Crystal	Symmetry	System	Theory	Remark	Result	measured
YPd3AuB	P-31m	-	HISS	-	density of states within about 0.4 eV of the Fermi level 0.294 states/eV per atom	-
Na2MnSiSe4	P-4	-	PBEsol+DMFT	-	largest lasting moment of a d shell in the paramagnet 4.791 μB; largest instantaneous moment of a d shell 4.813 μB	-
MgY3Ir3Zn2 intermetallic	Amm2	(010) face, 6.1 Å slab	PBEsol	-	computed band gap 0.00 eV	-
Nb5Te4	I4/m	Ni substituting for Nb (7-fold site), 1 in 15	HSE06	-	substitution energy 0.26 eV	-
Mg3Ni4P4	C2/m	neutral Ni-on-Mg antisite (6-fold site), 33-atom cell	r2SCAN	-	mean outward shift of the defect site's first shell of neighbours -0.047 Å; largest shift of a host atom 0.130 Å	-
Hf5S2Se6Te2	P3m1	neutral O interstitial, 45-atom cell, from the pure elements	r²SCAN+D3(BJ)	doubtful	formation energy -2.27 eV	-
LaAuCu4 intermetallic	F-43m	-	r2SCAN	-	lattice constant a 7.238 Å	-
Th2S2SeH2	-	atomically thin sheet	r2SCAN	-	ionization energy 7.49 eV	-
Zr4BN2	P21/m	point defect Va_{N} (q = 0), 28-site supercell	r2SCAN	-	mean outward shift of the defect site's first shell of neighbours 0.062 Å; largest shift of a host atom 0.084 Å	-
gallium aluminum phosphide (Ga3AlP4)	P3m1	point defect Va_{Ga} (q = 0) (site 6 of 6), 48-site supercell	r²SCAN+D3(BJ)	-	computed gap between filled and empty levels 0.000 eV	-
damiaoite (PtIn2)	-	point defect Pd_{In}, on 1 of 16 sublattice sites	BLYP	doubtful	density of states within about 0.4 eV of the Fermi level 0.378 states/eV per atom	-
La2Cr2CSi2	I4/mmm	-	PBEsol	-	volume 17.8 Å³/atom	-
Au3Ag2 intermetallic	I4/mmm	(110) face, 4.0 Å slab	PBEsol	doubtful	work function 5.10 eV	-
BiRuF6	R-3	Sn substituting for Ru, 1 in 4	HSE06	doubtful: it includes the strain energy of another functional's geometry	substitution energy -1.02 eV	-
YGa4	Imma	(100) surface, 8.8 Å film	r2SCAN	-	mean distance to the nearest neighbour 2.719 Å; distance between the film's outermost nuclei 7.171 Å; shortest distance between two atoms 2.559 Å	-
RbTiSe2	-	(001) film, about 8 Å thick (on the ordered crystal's own axes), with S for the outermost Se	LDA	-	electron affinity 3.74 eV	-
chromium carbide (Cr2C)	I4/mcm	-	MN15-L	-	density of states within about 0.4 eV of the Fermi level 0.769 states/eV per atom	-
cadmium mercury sulfide (CdHg3S4)	Pmn21	-	B3PW91	-	computed widest gap near the Fermi level 1.265 eV; computed gap between filled and empty levels 1.265 eV	-
Ti3In2	R-3m	-	PET-OMat-S (machine-learned potential)	-	shear modulus (Hill average) 34.61 GPa; Young's modulus (Hill average) 92.59 GPa; elastic constant C11 168.9 GPa; elastic constant C12 77.46 GPa; elastic constant C13 53.56 GPa; elastic constant C33 153.9 GPa	-
MgTaPt2 intermetallic	P4/mmm	(110) face, 6.1 Å slab	r²SCAN+SOC	doubtful	density of states within about 0.2 eV of the Fermi level 0.518 states/eV per atom	-
AgCuAl	P21/m	(100) surface, 8.2 Å film	r2SCAN	-	mean distance to the nearest neighbour 2.602 Å; distance between the film's outermost nuclei 6.884 Å; shortest distance between two atoms 2.585 Å	-
YZnAsO(11-20)	R-3m	5.9 Å slab	HISS	doubtful: it includes the strain energy of another functional's geometry	surface energy 0.92 J/m2	-
Tl2MnSiSe4(100)	I-42m	11.9 Å slab	PBEsol	not the ground state	net magnetic moment 0.62 μB/atom	-
gold cobalt sulfide (AuCoS2)	R-3m	-	HSE06	-	computed band gap 1.25 eV	-
Mn3Co4Ga intermetallic	I4/mmm	(100) face, 4.0 Å slab	HSE06	-	work function 4.08 eV	-
FePt6Pd intermetallic	P4/mmm	-	r2SCAN	-	density of states within about 0.4 eV of the Fermi level 0.909 states/eV per atom; spin polarisation near the Fermi level -7.24 %; largest spin moment on one atom 3.494 μB	-
Ba3Ca4 intermetallic	I4/mmm	(101) face, 9.2 Å slab	PBEsol	-	density of states within about 0.2 eV of the Fermi level 1.513 states/eV per atom	-
double perovskite Ba2YOsO6(110)	-	5.9 Å slab	HSE06	not the ground state	ionization energy 3.97 eV	-
Li2RhAl intermetallic	F-43m	-	r2SCAN	-	volume 13.2 Å³/atom	volume = 13.57 Å³/atom (diffraction)
Ca8Rh intermetallic	Fm-3m	(111) face, 12.7 Å slab	HISS	-	work function 2.87 eV	-
A15 V3Au	-	point defect Ti_{Au}, on 1 of 8 sublattice sites	r2SCAN	-	lattice constant a 4.839 Å; mean distance from the doped site to its 12 nearest neighbours 2.664 Å; change in volume per atom -0.050 %	-
zirconium iron silicide (Zr2FeSi2)	P4/mbm	(100) face, 6.1 Å slab	PBEsol	-	work function 3.69 eV	-